PET-MAD-S 1.6+D3(BJ) (machine-learned potential) run on wurtzite HgTe, biaxially strained by +0.75% in the (11-20) plane (remark: without LO-TO splitting) finished: top zone-centre optical mode = 141 cm-1; vs measured: HgTe (zinc blende, F-43m): highest zone-centre phonon 116 cm⁻¹ (film, 1.5 K, resonant Raman scattering)
PET-OMAD-S (machine-learned potential) run on SnAuAgMg (F-43m) (remark: without LO-TO splitting) finished: top zone-centre optical mode = 186 cm-1
r2SCAN run on rock-salt ScSb (remark: without LO-TO splitting) finished: top zone-centre optical mode = 212 cm-1
PBEsol run on CsNaGeF6 (F-43m), cell parameters taken from NaTlGeF6 (remark: without LO-TO splitting) finished: top zone-centre optical mode = 593 cm-1
SevenNet-0 (machine-learned potential) run on D022 Al3Nb (I4/mmm) (remark: without LO-TO splitting) finished: top zone-centre optical mode = 312 cm-1
SevenNet-0 (machine-learned potential) run on TiSe2, ultrathin sheet (remark: without LO-TO splitting) finished: top zone-centre optical mode = 302 cm-1
PBEsol run on W2MoTa (Pmmm) (remark: without LO-TO splitting) finished: top zone-centre optical mode = 256 cm-1
PBE run on ZnNi3N (Pm-3m), cell parameters taken from Mn3ZnN (remark: without LO-TO splitting) finished: top zone-centre optical mode = 562 cm-1
MACE-MPA-0+D3(BJ) (machine-learned potential) run on Lu2MgO4 (I4/mmm), under 4.5 GPa (remark: without LO-TO splitting) finished: top zone-centre optical mode = 965 cm-1
LDA run on In2S3 (R-3m), (0001) biaxial strain, ε_∥ = +1.5%, ε_⊥ = 0 (remark: without LO-TO splitting) finished: top zone-centre optical mode = 283 cm-1; vs measured: unstrained In2S3 (tetragonal defect spinel, I41/amd): highest zone-centre phonon 367 cm⁻¹ (Raman scattering)
PBE+D3(BJ) run on AlBiO3 (R-3), +2.4% biaxial strain in the (0001) plane, other dimensions held (remark: without LO-TO splitting) finished: top zone-centre optical mode = 675 cm-1
PBE+D3(BJ) run on As2Se3 (C2/m), +2% biaxial strain in the (100) plane (remark: without LO-TO splitting) finished: top zone-centre optical mode = 236 cm-1
SevenNet-0 (machine-learned potential) run on Fe2PtCo (Pmmm) (remark: without LO-TO splitting) finished: top zone-centre optical mode = 278 cm-1
r2SCAN run on AlCoRuTa (P4mm) (remark: without LO-TO splitting) finished: top zone-centre optical mode = 379 cm-1
PET-MAD-S 1.6+D3(BJ) (machine-learned potential) run on zinc-blende ScN (F-43m) (remark: without LO-TO splitting) finished: top zone-centre optical mode = 505 cm-1; vs measured: ScN (Fm-3m): highest zone-centre phonon 340.7 cm⁻¹ (film, spectroscopic ellipsometry)
PET-OMAD-S (machine-learned potential) run on ordered Hf0.5Ti0.5N (P4/mmm), (001) biaxial strain, ε_∥ = +2%, ε_⊥ = 0 (remark: without LO-TO splitting) finished: top zone-centre optical mode = 563 cm-1